DFT results

formula, space group, case, theory, remark, result, measured
Fe3Ni5, "Amm2, no. 38", -, PBE, -, density of states within about 0.4 eV of the Fermi level 1.040 states/eV per atom; spin polarisation near the Fermi level -48.51 %; largest spin moment on one atom 2.495 μB, -
GaP, -, "(110) surface, 9.6 Å thick", PET-OMat-S+D3(BJ) (machine-learned potential), -, surface energy 1.0 J/m², "surface energy = 0.94 J/m² ((110) face, fracture energy, fracture experiments)"
CsRbMnHgF6, "F-43m, no. 216", -, PBEsol, -, highest zone-centre vibration of the computed cell 576.2 cm⁻¹; largest spin moment on one atom 2.466 μB; hole mass (harmonic mean over directions) 0.533 m_e, -
coloradoite (HgTe), -, -, LDA, -, bulk modulus 47 GPa, bulk modulus = 42.3 GPa
LiSbO2, "P4mm, no. 99", "freestanding sheet, 3L", r2SCAN, -, calculated smallest direct gap 2.410 eV, -
monoclinic LiBO2, -, "(010) surface, 10.9 Å thick", LDA, doubtful: it includes the strain energy of another functional's geometry, surface energy 0.7 J/m², -
ordered MoSe0.5Te1.5, "Pm, no. 6", -, PBE+D3(BJ), -, lattice constant a 6.248 Å; lattice constant b 3.415 Å; lattice constant c 13.07 Å; density 7.803 g/cm³; mean distance to the nearest neighbour 2.657 Å; β of the conventional cell 93.98 °, -
thortveitite-type Cd2As2O7, -, "(110) surface, 11.1 Å thick", PBE, -, electron affinity 5.4 eV, -
PdNi3Si4, "P21/m, no. 11", "O_{i}^0, supercell of 32 atoms", PBE, -, density of states within about 0.4 eV of the Fermi level 0.321 states/eV per atom, -
HfPt2S6, "P-31m, no. 162", "freestanding sheet, 1L", SevenNet-0+D3(BJ) (machine-learned potential), -, cleavage energy 0.6 J/m², -
LuAlO3, "R3c, no. 161", -, MACE-MPA-0 (machine-learned potential), -, volume 10 Å³ per atom, -
SnGeSi4, "P-1, no. 2", -, r2SCAN, doubtful, mean electron effective mass 0.27 electron masses, -
KCdCl3, "Pnma, no. 62", "(010) surface, 4.1 Å thick", HSE06, -, calculated band gap 5.6 eV, -
GeSb2Se2Te2, "R3m, no. 160", "V_{Te}^0 (3-fold site), 28-atom supercell, referenced to the pure elements", r²SCAN+rVV10, -, formation energy 1.5 eV, -
In2GaP2As, "Cm, no. 8", -, PET-OMAD-S (machine-learned potential), -, shear modulus (Hill average) 31.49 GPa; Young's modulus (Hill average) 81.06 GPa, -
fcc Ti, -, "(111) surface, 19.0 Å thick", PBE, -, work function 4.5 eV, Ti (P63/mmc): work function = 4.17 eV (photoelectric)
NbWMo2, Cmm2, "(010) surface, 6.8 Å film", PBE, -, work function 4.7 eV, -
SiGe5N8, I-4, -, PBEsol, -, volume 11 Å³ per atom, -
10H-PbI2, -, -, MACE-MPA-0+D3(BJ) (machine-learned potential), -, volume 43 Å³ per atom, PbI2 (R-3m): volume = 41.84 Å³/atom (diffraction)
ZrTi3O8, P1, "neutral O vacancy (site 8 of 8), 24-atom cell", PBE, -, largest shift of a host atom 0.350 Å, -
HfWO4, "Cmmm, no. 65", "(010) surface, 13.9 Å thick", r2SCAN, -, work function 3.5 eV, -
3C-SiC, F-43m, "(110) surface, 20.1 Å film, hydrogen-capped", LDA, -, electron affinity 3.5 eV, -
In2Ga4Se3S3, "Cm, no. 8", -, HSE06@PBE, -, calculated smallest direct gap 1.729 eV, -
γ-LiAlO2, -, -, HSE06@PBE, -, calculated band gap 6.3 eV, -